First-principles data

In3Al2P5 in I-4m2 by HSE06 -> calculated energy band gap 2.06 eV [experiment: In3Al2P5 (alloy, P63mc): band gap = 2.23 eV (nanostructure, 300 K, photoluminescence)]
La4AsPSe2 in C2 by PET-OMAD-S (machine-learned potential) -> compression modulus 69 GPa